DFT results

We ran MACE-MPA-0 (machine-learned potential) on Ag3InGa2O6 (C2/m) and found that its modulus of rigidity (Hill average) is 48.28 GPa, its E_VRH is 128.0 GPa, its Γ-point frequency of the computational cell's topmost phonon branch is 585.0 1/cm, its energy of mixing ΔE_mix (reference states: AgInO2 and AgGaO2, both in space group R-3m) is 12.27 meV per atom, its VRH Poisson's ratio is 0.326 and its polycrystalline longitudinal sound velocity is 5.187 km s⁻¹.
When RbRhF6 (R-3m) is calculated with DFT-PBEsol, the polycrystalline shear wave velocity is 1.288 km s⁻¹ and the θD^el is 169.1 K.
When Cu2B2S3Se (C2) is calculated with DFT-r2SCAN (remark: without LO-TO splitting), the highest Γ-point phonon frequency is 643 1/cm.
When Y2ScAg3O6 (C2/m) is calculated with mTASK, the calculated E_gap is 3.47 eV.
When AuAl (P4/nmm) is calculated with MS2, the density of electronic states g(E) within roughly 0.4 eV on either side of the Fermi level is 0.277 states/eV per atom.
When 4Hb-TaS2 (P6_3/mmc) ((11-20)-plane biaxial strain: -1.5%) is calculated with r2SCAN+D3(BJ), the volume is 18.7 Å^3/atom. As measured, unstrained TaS2 (Fmm2) has a volume of 35.06 Å³/atom (diffraction).
When CaCuIn5 (P4/mmm) is calculated with DFT-r2SCAN, the volume is 23.6 Å^3/atom.
When MoFe3Si2 (P4/mmm) is calculated with MS-B86bl, the density of electronic states g(E) within roughly 0.2 eV on either side of the Fermi level is 0.418 states/eV per atom.
We ran DFT (LDA) on Sc2TeSe (P-6m2) and found that its volume is 21.4 Å^3/atom.
We ran DFT-r2SCAN on CaPdTe (F-43m) and found that its unit-cell edge length a is 6.652 Å, its volumetric mass density is 6.185 g/cm3 and its avg. NN distance rNN is 2.880 Å.
We ran r2SCAN+D3(BJ) on KHCl2 (I4/mcm) and found that its lowest zone-center optical phonon frequency (negative if imaginary) is 57.25 1/cm, its relative permittivity εr (electronic contribution, averaged over directions) is 2.503, its long-wavelength index of refraction (isotropic average) is 1.582 and its optical birefringence (extraordinary minus ordinary) is -0.130.
We ran HSEsol on In2AlN3 (P-3m1) ((0001)-plane biaxial strain: +1.6%) and found that its calculated E_gap is 1.93 eV.
We ran DFT-PBEsol on PtCu2Al (Pmm2) (remark: without LO-TO splitting) and found that its highest Γ-point phonon frequency is 311 1/cm.
When In3Al2P3Sb2 (R3m) is calculated with DFT-PBEsol (remark: doubtful: two programs disagree under PBEsol), the isotropic average of the lattice thermal conductivity tensor at 300 K is 8.360 W m⁻¹ K⁻¹, the κph(300 K) perpendicular to the c axis is 10.76 W m⁻¹ K⁻¹, the c-axis lattice thermal conductivity at 300 K is 3.567 W m⁻¹ K⁻¹ and the average lattice thermal conductivity of the isotopically pure crystal at 300 K is 8.396 W m⁻¹ K⁻¹.
We ran PET-MAD-S 1.6 (machine-learned potential) on Mg2AlSn (I4/mmm) and found that its volume is 20.7 Å^3/atom.
When TaCrMn (Imma) is calculated with DFT (LDA), the net magnetization is 0.22 μ_B/atom.
We ran HSE06+D3(BJ) on In3GaSe2S2 (R3m) and found that its volume is 25.5 Å^3/atom.
When NbNi2Zn (P4/mmm) is calculated with DFT-r2SCAN, the volumetric mass density is 8.928 g/cm3, the avg. NN distance rNN is 2.535 Å, the unit-cell edge length a is 2.741 Å, the c lattice constant is 6.824 Å and the mean distance between the zinc site and the 14 closest atoms is 2.691 Å.
When Hg3Se2Te (Imm2) is calculated with DFT-HSE06, the calculated E_gap is 0.00 eV.
We ran vdW-DF2 on Nb3IrPt2 (P4/mmm) and found that its formation energy from the elements is -0.59 eV per atom.
When ScGe (Cmcm) (+1.5% shear strain between [001] and [100]) is calculated with DFT-HSE06 (remark: without LO-TO splitting), the highest Γ-point phonon frequency is 275 1/cm.
We ran DFT-HSE06 on Ta2NbWO6 (R3) and found that its formation energy from the elements is -1.92 eV per atom.
When Zr3S3Se2Te (R3) is calculated with r2SCAN+D3(BJ), the volume is 25.3 Å^3/atom.
When Sn2TaNbO7 (Cm) (+2% uniaxial strain along [001]) is calculated with DFT-HSE06, the calculated E_gap is 2.65 eV.
We ran DFT-HSE06 on Al4AsO3 (I4/mmm) and found that its lowest zone-center optical phonon frequency (negative if imaginary) is -365.3 1/cm.
When WSeTe (C2/m) ((100)-plane biaxial strain: -3%) is calculated with HSE06+D3(BJ), the volume is 21.1 Å^3/atom.
We ran BEEF-vdW on KIBr2 (P6_3/mmc) and found that its volume is 49.9 Å^3/atom.
When MgCuIn (I4mm) is calculated with r2SCAN+rVV10 (remark: doubtful), the Fermi velocity averaged over the Fermi surface is 9.980 10⁵ m/s.
When LaNbO4 (I4_1/a) (ε_[001] = -1.5%, uniaxial) is calculated with DFT-r2SCAN, the calculated minimum direct band gap is 4.725 eV. When LaNbO4 (C2/c) is measured, the optical gap is 4.35 eV (from a fit that allows for excitons, at an unstated temperature, by diffuse reflectance, on a powder).
We ran DFT-r2SCAN on K2Pb2O3 (I2_13) and found that its relative permittivity εr (electronic contribution, averaged over directions) is 4.684, its long-wavelength index of refraction (isotropic average) is 2.164 and its optical birefringence (extraordinary minus ordinary) is 0.000.
We ran DFT-PBEsol on ScAgSe2 (P-3m1) (under an applied pressure of 1 GPa) and found that its unit-cell edge length a is 3.839 Å, its c lattice constant is 6.438 Å, its volumetric mass density is 6.280 g/cm3, its avg. NN distance rNN is 2.718 Å, its shortest Ag–neighbor distance in the first coordination shell is 2.783 Å and its maximum distance from Ag to its first-shell neighbors is 2.783 Å. Experimentally, ScAgSe2 (orthorhombic, AgErSe2 type, P212121) at ambient pressure has a density of 5.33 g/cm³ (X-ray density).
We ran DFT-PBEsol on MgZr2Al (I4/mmm) and found that its volume is 19.9 Å^3/atom.